{"compound": "α-Fe", "system": "(001)-oriented surface, 12.6 Å thick film", "method": "DFT-PBE", "magnetic moment [μ_B/atom]": 2.32}
{"compound": "monoclinic Ga2O3", "system": "(100)-oriented surface, 18.2 Å thick film", "method": "DFT-PBE", "mean nearest-neighbour (NN) spacing [Å]": 1.886, "film thickness (nucleus to nucleus) [Å]": 16.24, "min. internuclear distance [Å]": 1.848}
{"compound": "Nb2CN", "space_group": "R-3m, rhombohedral", "method": "DFT-PBEsol", "formation energy per atom [eV atom⁻¹]": -0.96}
{"compound": "tetragonal BiOI", "method": "HSE06@PBE", "theoretical bandgap energy [eV]": 2.32, "observed": "band gap = 1.89 eV (matlockite (PbFCl type), single crystal, indirect)"}
{"compound": "L11 NiCu", "system": "(10-10)-oriented surface, 5.7 Å thick film", "method": "EAM (force field)", "surface energy γ [J/m2]": 2.81}
{"compound": "CoNiB2", "space_group": "C2/m", "system": "Mn substituting for Ni, 1 in 6", "method": "PET-OMat-S (machine-learned potential)", "substitution energy E_sub [eV]": -0.58}
{"compound": "SrCu2O2", "space_group": "I41/amd", "method": "DFT-HSE06", "theoretical largest energy gap near the Fermi level [eV]": 3.282, "theoretical energy gap between occupied and unoccupied states [eV]": 3.282, "observed": "band gap = 3.2 eV (p-type)"}
{"compound": "Li2MnCoAs2", "space_group": "P-4m2, tetragonal", "system": "(001)-oriented surface, 18.7 Å thick film", "method": "DFT-PBE", "remark": "doubtful", "magnetic moment [μ_B/atom]": 0.22}
{"compound": "ScAg2", "system": "(001) film, about 14 Å thick, with Au for the outermost Ag", "method": "DFT (LDA)", "theoretical bandgap energy [eV]": 0.00}
{"compound": "NiAl", "space_group": "R-3m, rhombohedral", "system": "(11-20)-oriented surface, 4.1 Å thick film", "method": "DFT (LDA)", "density of states within about 0.2 eV of the Fermi energy [states/eV per atom]": 0.866}
{"compound": "WMoGeSi3", "space_group": "P4mm", "system": "Re substituting for Mo, 1 in 4", "method": "PBE+rVV10L", "remark": "doubtful: it includes the strain energy of another functional's geometry", "substitution energy E_sub [eV]": 0.61}
{"compound": "Mg3Zn2O5", "space_group": "C2/m, monoclinic", "system": "(100)-oriented surface, 17.5 Å thick film", "method": "PBE+D3(BJ)", "WF [eV]": 5.33}
{"compound": "Hf4CN2", "space_group": "I4/mmm, tetragonal", "system": "S_N, substituted fraction x = 1/10", "method": "DFT-r2SCAN", "remark": "doubtful", "substitution energy E_sub [eV]": 1.76}
{"compound": "AlBN2", "space_group": "R3m", "system": "(11-20) surface, 4.3 Å film", "method": "rev-vdW-DF2", "electron affinity χ [eV]": 3.87}
{"compound": "WSeS", "space_group": "C2/m", "method": "PBE+D3(BJ)", "average interlayer distance d [Å]": 6.284}
{"compound": "zinc-blende GaN", "space_group": "F-43m, cubic", "system": "(110)-oriented surface, 9.5 Å thick film", "method": "WC+SOC", "electron affinity χ [eV]": 4.18, "observed": "GaN (P63mc): electron affinity = 4.1 eV (n-type)"}
{"compound": "HgSnN2", "space_group": "P3m1, trigonal", "method": "PET-OMat-S (machine-learned potential)", "formation energy per atom [eV atom⁻¹]": 0.67}
{"compound": "MgZnO2", "space_group": "R3m", "system": "(11-20) surface, 9.8 Å film", "method": "MACE-MPA-0 (machine-learned potential)", "surface energy γ [J/m2]": 1.15}
{"compound": "HfGeO4", "space_group": "F222, orthorhombic", "method": "PBE0@PBE", "theoretical bandgap energy [eV]": 5.12}
{"compound": "CuPt-ordered Ga2AsSb", "space_group": "R3m", "system": "neutral H interstitial, 28-atom cell", "method": "DFT-PBE", "largest host-atom relaxation distance [Å]": 0.488}
{"compound": "rutile SnO2", "space_group": "P42/mnm, tetragonal", "system": "(001)-oriented surface, 8.0 Å thick film", "method": "DFT-r2SCAN", "IP [eV]": 6.76, "observed": "SnO2 (rutile, P42/mnm): ionisation energy = 8.5 eV"}
{"compound": "LiVF4", "space_group": "I41/a, tetragonal", "system": "(110)-oriented surface, 6.9 Å thick film", "method": "DFT-PBEsol", "electron affinity χ [eV]": 3.96}
{"compound": "MnAuZn2", "space_group": "P4/mmm", "method": "DFT (LDA)", "magnetic moment [μ_B/atom]": 0.65}
{"compound": "WMoO6", "space_group": "P4cc, tetragonal", "system": "molybdenum-site vanadium, substituted fraction x = 1/4", "method": "DFT-r2SCAN", "remark": "doubtful", "net spin magnetisation per cell [μB]": 1}